DFT results

tetragonal Ba4Ga4SnSe12 (barium gallium tin selenide) (No. 114), r2SCAN+rVV10 optimized structure / TASK / calculated bandgap: 2.4 eV; vs experiment: band gap = 2.16 eV (tetragonal)
B1 potassium fluoride / HSEsol / calculated minimum direct band gap: 8.27 eV; vs experiment: band gap = 11.0 eV (rock-salt, approximate)
CrS (C2/c) / revTPSS / mean atomic volume: 15 Å^3/atom; vs experiment: CrS (P63/mmc): volume = 14.81 Å³/atom (diffraction)
trigonal Cs3Bi2I6Cl3 (No. 164) / revTPSS / mean atomic volume: 44 Å^3/atom
double perovskite Ba2EuSbO6 / r2SCAN+rVV10 / net magnetization: 0.6 μB/atom
post-perovskite calcium iridate / revPBE+D3 / incompressibility: 167 GPa; vs experiment: bulk modulus = 181 GPa (single crystal, single-crystal compression to 8 GPa)
Li2Mo2O5(SeO3)2 (Pmn21) / B3LYP / mean atomic volume: 14 Å^3/atom
triclinic copper tungstate / vdW-DF3-opt2 / local spin moment on Cu: 0.55 Bohr magnetons; vs experiment: ordered moment = 0.67 μB (triclinic cuproscheelite, for Cu)